First-principles data

Formula; Symmetry; System; Method; Remark; Result; experiment
Al3Ga4P3Sb4; R3m; sheared by +6.75% between the [0001] and [1-100] axes; DFT (r2SCAN); -; "energy difference ΔE with respect to the unstrained lattice 12.95 meV atom⁻¹; τ 2.484 GPa"; -
lithium disulfide; P-1; -; DFT-LDA; -; computed direct gap E_g,dir 1.726 eV; -
YNi; Pm-3m; -; SevenNet-l3i5 (machine-learned potential); -; average volume per atom 19.7 Å³ per atom; YNi (Pnma): volume 20.34 Å³/atom (diffraction)
Ga3NiSc2; P3m1; -; DFT (PBEsol); -; "elastic stiffness constant C33 106.1 GPa; elastic stiffness constant C44 69.74 GPa; Hill-averaged Poisson ratio 0.269; v_L (polycrystal) 5.282 km/s; transverse sound velocity v_t of the polycrystalline aggregate 2.969 km/s; Debye temperature Θ_D from the average sound velocity 386.1 K"; -
Cu2LaY; Amm2; constrained to the LaYPd2 lattice; DFT (r2SCAN); -; ρ(300 K) 65.9 micro-ohm cm; -
cubic strontium hafnate; Pm-3m; under 10 GPa pressure; DFT (PBEsol); doubtful: two programs disagree under PBEsol; wavenumber of the lowest-lying optical phonon at the Brillouin zone centre (negative if imaginary) -42.99 cm^-1; -
BaPdZn2; R-3m; +2.4% biaxial strain in the (0001) plane; DFT (PBEsol); -; average volume per atom 24.0 Å³ per atom; -
Sc2Ni8AlIn; Immm; -; DFT (r2SCAN); -; "density of states within about 0.4 eV of the Fermi energy 0.705 states/eV per atom; max. Γ phonon freq. (computed cell) 455.4 cm^-1; ΔE_mix vs. Cmmm ScNi4Al and Cmmm ScNi4In -0.224 meV atom⁻¹"; -
MgTaCo2; P4/mmm; -; MACE-MPA-0 (machine-learned potential); -; "elastic stiffness constant C44 63.88 GPa; Hill-averaged Poisson ratio 0.269; v_L (polycrystal) 4.747 km/s; transverse sound velocity v_t of the polycrystalline aggregate 2.671 km/s; Debye temperature Θ_D from the average sound velocity 365.1 K"; -
As2InNaO7; C2; -; DFT (PBEsol); -; average volume per atom 13.3 Å³ per atom; As2InNaO7 (C2/c): volume 13.10 Å³/atom (293 K, diffraction)
delafossite CuAlO2; R-3m; -; HISS; -; wavenumber of the lowest-lying optical phonon at the Brillouin zone centre (negative if imaginary) 154.7 cm^-1; -
Cu3SnTe4; I-42m; -; DFT (r2SCAN); -; computed band gap 0.00 eV; -
C2NZr3; P-3m1; -; DFT (PBEsol); -; "density of states within about 0.2 eV of the Fermi energy 0.181 states/eV per atom; G_Hill 183.4 GPa; polycrystalline Young's modulus (Hill) 440.7 GPa; elastic stiffness constant C11 487.4 GPa; elastic stiffness constant C12 123.0 GPa; elastic stiffness constant C13 131.3 GPa"; -
AgBiCl6CuK; R3; -; DFT (PBEsol); -; bulk modulus B 13 GPa; -
Cd2InN; P63/mmc; -; DFT (PBEsol); -; density of states within about 0.2 eV of the Fermi energy 0.465 states/eV per atom; -
Sn2SiSe6; R-3; -; rVV10; -; wavenumber of the lowest-lying optical phonon at the Brillouin zone centre (negative if imaginary) 52.05 cm^-1; -
KLaO6Sn2; C2/m; -; MACE-MPA-0 (machine-learned potential); -; "G_Hill 30.32 GPa; polycrystalline Young's modulus (Hill) 80.85 GPa; Hill-averaged Poisson ratio 0.333; v_L (polycrystal) 5.210 km/s; transverse sound velocity v_t of the polycrystalline aggregate 2.607 km/s; Debye temperature Θ_D from the average sound velocity 326.1 K"; -
FMnSe; P3m1; -; HSEsol; -; computed band gap 0.00 eV; -
BiGaO6Se; P312; -; DFT (r2SCAN); -; m_h* (harmonic average over directions) 0.574 m₀; -
Ir2VZn; P4/mmm; -; MACE-MPA-0 (machine-learned potential); -; "elastic stiffness constant C44 121.7 GPa; Hill-averaged Poisson ratio 0.320; v_L (polycrystal) 4.837 km/s; transverse sound velocity v_t of the polycrystalline aggregate 2.491 km/s; Debye temperature Θ_D from the average sound velocity 344.2 K"; -
NiPt2Ti; P4/mmm; constrained to the ZrPt2Ni lattice; optPBE-vdW; -; wavenumber of the lowest-lying optical phonon at the Brillouin zone centre (negative if imaginary) 51.61 cm^-1; -
ReS3TaTe; P3m1; -; HSE06+D3(BJ); -; wavenumber of the lowest-lying optical phonon at the Brillouin zone centre (negative if imaginary) 36.93 cm^-1; -
BaO6PbW; P312; -; LDA+U; -; average volume per atom 15.9 Å³ per atom; -
RbLiGa2S4; I-4; +2% biaxial strain in the (100) plane; DFT (r2SCAN); without LO-TO splitting; maximum zone-center phonon frequency (no LO-TO splitting) 365 cm^-1; -
La4Sc4SeS; C2/m; on the lattice of La4Al4SeS; r2SCAN+rVV10; -; density of states within about 0.2 eV of the Fermi energy 1.192 states/eV per atom; -
InRb2S4Sc; P2/m; -; DFT (r2SCAN); -; static dielectric constant ε_0 13.5; -
Hg2SeTe; Pmn21; -; MN12-SX; -; computed band gap 0.00 eV; -
Ba3La4Se9; R3; -; r2SCAN+D3(BJ)-ATM; doubtful: it includes the strain energy of another functional's geometry; enthalpy of formation -2.28 eV atom⁻¹; -
NaAgGe2H6; Pm; -; DFT-LDA; -; enthalpy of formation -0.01 eV atom⁻¹; -
MoPd4; R-3m; -0.75% biaxial strain in the (0001) plane; DFT (r2SCAN); -; "lattice constant a 2.743 Å; cell parameter along the c axis 34.14 Å; D_calc 11.68 g/cm3; mean nearest-neighbour (NN) spacing 2.732 Å; minimum first-shell distance around Mo 2.725 Å; distance from molybdenum to the furthest atom in its first coordination sphere 2.743 Å"; -
InNi3Sn2; P6/mmm; +1.5% biaxial strain parallel to (0001); hybrid DFT (HSE06); without LO-TO splitting; maximum zone-center phonon frequency (no LO-TO splitting) 249 cm^-1; -
Ag4Pd4Pt; I4/mmm; [001] axis strained uniaxially by -2%; DFT (r2SCAN); -; "lattice constant a 8.621 Å; cell parameter along the c axis 3.835 Å; D_calc 12.26 g/cm3; mean nearest-neighbour (NN) spacing 2.781 Å; minimum first-shell distance around Ag 2.781 Å; distance from silver to the furthest atom in its first coordination sphere 2.924 Å"; -